DFT results

CHGNet 0.3.0 (machine-learned potential) run on bcc niobium metal finished: volume per atom = 18.5 Å³/atom; vs observed: volume 18.56 Å³/atom (diffraction)
PET-OMAD-S (machine-learned potential) run on orthorhombic In₃PSb₂ [Imm2] finished: bulk modulus K = 47 GPa
DFT-PBEsol run on trigonal MoNbSi [P3m1] finished: bulk modulus K = 181 GPa
DFT-r2SCAN run on D022 TiAl3 [I4/mmm], +0.8% uniaxial strain along [001] (remark: without LO-TO splitting) finished: highest-frequency Γ mode without LO–TO splitting = 362 1/cm
DFT-PBEsol run on α-magnesium metal finished: phonon-limited in-plane resistivity ρab at room temperature = 3.929 uOhm cm, phonon-induced electrical resistivity in the c direction at room temperature = 3.381 uOhm cm, λep = 0.235, electron mean free path λ (300 K) = 26.57 nm; vs observed: resistivity 4.5 μΩ cm (hexagonal, single crystal, in the basal plane, 298 K), resistivity 3.94 μΩ cm (single crystal, along c, 300 K), electron–phonon coupling constant 0.28 (point-contact (transport-like) lambda, free-electron model, point-contact spectroscopy)
DFT-PBEsol run on tetragonal GaAlN₂ [P4/mmm], -3% uniaxial strain along [001] (remark: without LO-TO splitting) finished: highest-frequency Γ mode without LO–TO splitting = 708 1/cm
HSE06@PBE run on tetragonal In₃AlAs₄ [P4̄m2], on the lattice of In3AlP4 finished: calculated Eg^dir = 1.495 eV
PET-OMAD-S (machine-learned potential) run on tetragonal SrAu₂Si₂ [I4/mmm] finished: volume per atom = 19.4 Å³/atom; vs observed: volume 19.36 Å³/atom (diffraction)
DFT-PBEsol run on tetragonal Ta₂Mo₂CN [I4̄m2] finished: density = 12.77 g/cm^3, mean nearest-neighbour distance = 2.092 Å, a = 4.334 Å, lattice constant c = 8.027 Å, average Ta-site bond length (3 nearest neighbors) = 2.143 Å
DFT-PBE run on rock-salt lanthanum monoselenide finished: volume per atom = 28.5 Å³/atom; vs observed: volume 27.60 Å³/atom (diffraction)
DFT-PBEsol run on trigonal GaAlP₂ [P3m1] finished: volume per atom = 20.3 Å³/atom
DFT-PBEsol run on cubic Ti₃Sb finished: Hill-averaged Poisson ratio = 0.398, vL (polycrystal) = 5.103 km s⁻¹, S-wave velocity of the polycrystalline material = 2.099 km s⁻¹, Debye temperature from elastic constants = 274.5 K; vs observed: Debye temperature 251 K (polycrystal, calorimetric, T³ term of the low-temperature heat capacity)
r2SCAN+SOC run on TiTa2NbN4 [I-4m2] finished: electronic DOS in a window of about ±0.2 eV centered on the Fermi energy = 0.447 states/eV per atom
PET-OMAD-S (machine-learned potential) run on cubic antiperovskite Ca₃NSb finished: G_VRH = 53.60 GPa, isotropic Young's modulus in the Voigt–Reuss–Hill (VRH) scheme = 124.0 GPa, C11 = 131.6 GPa, C12 = 24.61 GPa, C44 = 53.68 GPa, Hill-averaged Poisson ratio = 0.157
PET-OMAD-S (machine-learned potential) run on cubic B₄As₃N [P4̄3m] finished: vL (polycrystal) = 8.315 km s⁻¹, S-wave velocity of the polycrystalline material = 5.150 km s⁻¹, Debye temperature from elastic constants = 750.0 K
r2SCAN+SOC run on cubic WRu₂In [Fm3̄m] finished: formation energy per atom = 0.10 eV/atom
DFT-PBEsol run on tetragonal LuNiBC [P4/nmm] finished: electron-phonon resistivity at 300 K = 16.9 uOhm cm
DFT-r2SCAN run on L12 Ni₃Ge (remark: doubtful) finished: electronic DOS in a window of about ±0.2 eV centered on the Fermi energy = 0.490 states/eV per atom
r2SCAN+D3(BJ) run on 2H-tin(IV) sulfide, +1% biaxial strain in the (0001) plane finished: calculated Eg^dir = 2.184 eV; vs observed: unstrained SnS2 (P-3m1): smallest direct gap 2.88 eV (optical measurement)
DFT-PBE run on cubic gold [Fm3̄m], -2% biaxial strain in the (001) plane (remark: doubtful) finished: total energy per atom referenced to zero strain = 3.441 meV per atom
DFT-r2SCAN run on purple plague (AuAl2) [Fm-3m], at 2.5 GPa finished: electronic DOS in a window of about ±0.2 eV centered on the Fermi energy = 0.290 states/eV per atom, mean Fermi speed = 11.24 10⁵ m/s, direction-averaged Drude plasma frequency = 7.744 eV, orientationally averaged ρλ figure of merit = 10.10 10⁻¹⁶ Ω m²
PET-OMAD-S (machine-learned potential) run on rhombohedral NaScSe₂ [R3̄m] finished: C44 = 25.58 GPa, Hill-averaged Poisson ratio = 0.246, vL (polycrystal) = 4.424 km s⁻¹, S-wave velocity of the polycrystalline material = 2.569 km s⁻¹, Debye temperature from elastic constants = 300.8 K
DFT-PBEsol run on Ta3NbC4 [P4/mmm] finished: C33 = 780.9 GPa, C44 = 174.2 GPa, Hill-averaged Poisson ratio = 0.237, vL (polycrystal) = 6.958 km s⁻¹, S-wave velocity of the polycrystalline material = 4.083 km s⁻¹, Debye temperature from elastic constants = 606.7 K
DFT-r2SCAN run on antiperovskite La₃AlN [Pm3̄m] finished: λep = 0.378, electron mean free path λ (300 K) = 5.948 nm